When ordered Sn<sub>0.5</sub>Ge<sub>0.5</sub>O in Cmc2<sub>1</sub>, #36 is calculated with rev-vdW-DF2, the lattice constant a is 4.700 angstrom, the b is 4.902 angstrom, the lattice parameter c is 11.46 angstrom, the volumetric mass density is 5.620 g/cm3 and the average distance from each atom to its closest neighbor is 1.985 angstrom. We ran PBE+D3(BJ) on ordered In<sub>0.5</sub>Ga<sub>0.5</sub>Se<sub>0.75</sub>Te<sub>0.25</sub> in Cm, #8 ((100) biaxial strain, ε = +1%) and found that its lattice constant a is 16.39 angstrom, its b is 4.029 angstrom, its lattice parameter c is 6.995 angstrom, its volumetric mass density is 5.332 g/cm3, its average distance from each atom to its closest neighbor is 2.564 angstrom and its min. Se–1NN distance is 2.484 angstrom. When Ti3C2Si in P63/mmc (-1.5% biaxial strain in the (0001) plane) is calculated with PBE, the lattice constant a is 3.026 angstrom, the lattice parameter c is 17.89 angstrom, the volumetric mass density is 4.581 g/cm3, the average distance from each atom to its closest neighbor is 2.197 angstrom, the min. Ti–1NN distance is 2.077 angstrom and the longest Ti bond length in the first coordination shell is 2.172 angstrom. In the lab, unstrained Ti3C2Si (P63/mmc) shows a = 3.07, c = 17.67 Å and a density of 4.5 g/cm³ (polycrystal, 298 K). We ran PBEsol on Cu1 Ga1 Se2 in P6<sub>3</sub>/mmc, #194 ((0001) biaxial strain, ε = -1.5%) and found that its lattice constant a is 3.732 angstrom, its lattice parameter c is 14.55 angstrom, its volumetric mass density is 5.509 g/cm3, its average distance from each atom to its closest neighbor is 2.325 angstrom, its min. Ga–1NN distance is 2.566 angstrom and its longest Ga bond length in the first coordination shell is 2.566 angstrom. In experiments on unstrained Cu1 Ga1 Se2 (chalcopyrite, I-42d), the density is 5.57 g/cm³ (298 K). When LiBiSn2O6 in R3 (at 4 GPa) is calculated with PBEsol, the lattice constant a is 5.524 angstrom, the lattice parameter c is 13.85 angstrom, the volumetric mass density is 7.478 g/cm3, the average distance from each atom to its closest neighbor is 2.081 angstrom, the min. O–1NN distance is 2.022 angstrom and the longest O bond length in the first coordination shell is 2.399 angstrom. When Ba2 O6 Sn1 Ti1 in Amm2, #38 is calculated with PBEsol, the lattice constant a is 8.036 angstrom, the b is 5.768 angstrom, the lattice parameter c is 5.792 angstrom, the volumetric mass density is 6.645 g/cm3, the average distance from each atom to its closest neighbor is 2.118 angstrom and the min. Sn–1NN distance is 2.040 angstrom. We ran PBE on Mn6 N2 Pd1 Ru1 in P4/mmm, #123 (remark: doubtful) and found that its lattice constant a is 3.878 angstrom, its lattice parameter c is 7.775 angstrom, its volumetric mass density is 8.026 g/cm3, its average distance from each atom to its closest neighbor is 2.093 angstrom, its min. Mn–1NN distance is 1.942 angstrom and its longest Mn bond length in the first coordination shell is 1.946 angstrom. We ran PBEsol on InGa4AlP6 in Cm and found that its lattice constant a is 20.23 angstrom, its b is 3.885 angstrom, its lattice parameter c is 6.403 angstrom, its volumetric mass density is 4.003 g/cm3, its average distance from each atom to its closest neighbor is 2.366 angstrom and its lattice parameter β (conventional cell) is 90.00 deg. We ran PBEsol on Ge1 Si1 Sn1 in C2/m, #12 ((001) biaxial strain, ε = +1%) and found that its lattice constant a is 13.93 angstrom, its b is 4.159 angstrom, its lattice parameter c is 5.859 angstrom, its volumetric mass density is 4.747 g/cm3, its average distance from each atom to its closest neighbor is 2.474 angstrom and its min. Si–1NN distance is 2.361 angstrom. When S3 Se1 V1 W1 in P3m1, #156 (+2% strain applied along the [11-20] axis) is calculated with PBE+D3(BJ), the lattice constant a is 3.182 angstrom, the lattice parameter c is 12.07 angstrom, the volumetric mass density is 6.356 g/cm3, the average distance from each atom to its closest neighbor is 2.389 angstrom, the min. S–1NN distance is 2.322 angstrom and the longest S bond length in the first coordination shell is 2.423 angstrom. We ran PBE on TaWTe8 in P422 (-0.5% uniaxial strain along [001]) and found that its lattice constant a is 6.622 angstrom, its lattice parameter c is 6.836 angstrom, its volumetric mass density is 7.674 g/cm3, its average distance from each atom to its closest neighbor is 2.846 angstrom, its min. Ta–1NN distance is 2.887 angstrom and its longest Ta bond length in the first coordination shell is 2.887 angstrom. When C2 Na2 Pd1 in P-3m1, #164 is calculated with r²SCAN, the lattice constant a is 4.432 angstrom, the lattice parameter c is 5.244 angstrom, the volumetric mass density is 3.284 g/cm3, the average distance from each atom to its closest neighbor is 1.946 angstrom, the min. Na–1NN distance is 2.609 angstrom and the longest Na bond length in the first coordination shell is 2.609 angstrom. In experiments on it, a = 4.464 Å (powder diffraction).